DFT results

DFT-PBEsol gives the neutral Nb vacancy in a sheet of NbSe2I2 (supercell of 30 atoms) an electron work function of 5.08 eV.

DFT-HSE06 predicts that a (110) slab of HfZr2Cu (P4/mmm) (8.9 Å thick) (remark: doubtful: it includes the strain energy of another functional's geometry) has a surface energy σ of 1.77 J m⁻².

MACE-MPA-0 (machine-learned potential) predicts that IrPt5Pd4Si5 (C2) (two widely spaced dopants) (remark: doubtful: the cells may differ in a second way, such as a distortion that only some of them made, so their differences needn't come from the stated change) has an E_int of the pair (< 0 for attraction) of 0.034 eV.

HSEsol predicts that ε-FeSi has a theoretical maximum gap around the Fermi energy of 1.429 eV and a theoretical gap between the highest occupied and lowest unoccupied levels of 1.429 eV. Experiment gives it a band gap of 0.07 eV (cubic B20, single crystal, infrared reflectivity).

DFT-r2SCAN gives O-site S (next to 2 Cr and 1 Ta) in ZrTaCr2O8 (Cmmm) (site fraction 1/16) an electronic density of states near the Fermi level (within about 0.4 eV) of 0.194 states/eV per atom, a degree of spin polarisation around EF of 99.89 %, a total spin moment ms of the cell of 10 μ_B and a largest local magnetic moment (spin contribution) of 2.373 μ_B.

SevenNet-l3i5 (machine-learned potential) predicts that Be2SeTe (I-42d) has a c44 of 44.37 GPa, a ν_VRH of 0.243, a speed of sound (longitudinal, polycrystalline) of 4.733 km/s, a transverse wave speed cT in a polycrystalline solid of 2.759 km/s and a θD from elastic constants of 334.3 K.

DFT-PBEsol predicts that LaNiRuGe2 (I-4m2) has a bulk modulus K of 125 GPa.

DFT-r2SCAN predicts that a (100) slab of Y4N3 (I4/mmm) (4.9 Å thick) has a surface energy σ of 1.00 J m⁻².

DFT-r2SCAN gives VPt5Ni6 (Immm) a volume per atom of 12.7 Å^3/atom.

SCAN+rVV10 predicts that the neutral Si vacancy in Ta3Si2 (P4/mbm) (supercell of 30 atoms) has an electronic density of states near the Fermi level (within about 0.4 eV) of 0.428 states/eV per atom.

DFT-HSE06 predicts that A15 V3Pd (Pm-3n) has a theoretical Eg of 0.00 eV. When it is measured, the band gap is 0 eV (A15, a metal, no gap).

r2SCAN+D3(BJ) gives Zr substituting for Sr in SrPt2Zn3 (P6/mmm) (1 in 6) an energy of substitution of 0.50 eV.

PET-OMat-S (machine-learned potential) gives a (110) slab of Hf2NiAg3 (P4mm) (7.2 Å thick) a surface energy σ of 1.34 J m⁻².

DFT-HSE06 predicts that a (010) slab of MgCdZn3Te5 (Cm) (6.6 Å thick) has an ionization potential (IP) of 5.83 eV.

r2SCAN+D3(BJ) predicts that RbAg2Cl3 (Immm) has a volume per atom of 25.9 Å^3/atom.

DFT-PBEsol predicts that a (100) slab of CaTaNO2 (I4/mcm) (10.9 Å thick) has an ionization potential (IP) of 5.01 eV.

DFT-r2SCAN predicts that a (110) slab of CrRuIrGa (F-43m) (10.5 Å thick) (remark: not the ground state; doubtful) has an electron work function of 4.63 eV.

DFT-r2SCAN predicts that Sr2MnReSi2 (P-4m2) has an electronic density of states near the Fermi level (within about 0.4 eV) of 0.611 states/eV per atom, a degree of spin polarisation around EF of -4.05 %, a G_Hill of 23.61 GPa, a Young's modulus (Voigt–Reuss–Hill average) of 54.64 GPa, a largest local magnetic moment (spin contribution) of 3.302 μ_B and a ν_VRH of 0.157.

DFT (LDA) predicts that a (100) slab of Hf2Co2In (P4/mbm) (10.6 Å thick) has a theoretical Eg of 0.00 eV.

DFT-r2SCAN gives Gd2CuS2Te2O14 (P-1) a theoretical maximum gap around the Fermi energy of 1.705 eV and a theoretical gap between the highest occupied and lowest unoccupied levels of 1.563 eV.

DFT-r2SCAN gives the (010) surface of Zr6FeCo5 (Cmmm) (13.3 Å film) a surface energy σ of 2.00 J m⁻².

HSE12 gives AuGa (Pnma) an electronic density of states near the Fermi level (within about 0.4 eV) of 0.212 states/eV per atom.

DFT (LDA) predicts that a (010)-oriented slab of BaIr2Sn2 (thickness: approx. 12 Å, indexing: ordered cell, substitution: Pb for outermost Sn) has an electronic density of states near the Fermi level (within about 0.2 eV) of 0.605 states/eV per atom.

optPBE-vdW gives the (100) surface of WRuNi2 (I4/mmm) (3.6 Å film) an electronic density of states near the Fermi level (within about 0.2 eV) of 0.910 states/eV per atom.

HSE06+D3(BJ) gives ZrIBr2 (Ama2) (remark: doubtful: the cell's symmetry or starting geometry may have kept it from a lower structure) an electronic density of states near the Fermi level (within about 0.4 eV) of 0.171 states/eV per atom.

PET-MAD-S 1.6 (machine-learned potential) gives Sc3Au3ZnSn2 (Amm2) (remark: doubtful: the cell and its end members may not have kept one structure) a formation energy referenced to the P-62m phases of ScAuSn and ScAuZn of -25.34 meV per atom.

DFT-r2SCAN predicts that AlGaSb2O8 (Cm) has an enthalpy of formation of -1.99 eV atom⁻¹.

BEEF-vdW predicts that a neutral Rb-on-Cs antisite in Cs2RbGaF6 (Fm-3m) (40-atom cell, μi = μi(pure element)) (remark: doubtful: it includes the strain energy of another functional's geometry) has an E_form of 0.03 eV.

DFT-PBEsol gives Ta-site Y in L12 TaCo3 (Pm-3m) (site fraction 1/8) an energy of substitution of 2.01 eV.

HSE06+D3(BJ) gives S-site Sb (site 4 of 5) in Sn4S5Te3 (P3m1) (site fraction 1/15) an electronic density of states near the Fermi level (within about 0.4 eV) of 0.231 states/eV per atom.

DFT-HSE06 predicts that a neutral Ti vacancy in TiRuRhZn (P4mm) (32-atom cell, from the pure elements) (remark: doubtful: it includes the strain energy of another functional's geometry) has an E_form of 5.62 eV.

PET-MAD-S 1.6 (machine-learned potential) predicts that Fr2RbNbTe4 (I-42m) has a c11 of 23.62 GPa, a c12 of 4.33 GPa, a c13 of 3.59 GPa, a c33 of 23.76 GPa and a c44 of -2.45 GPa.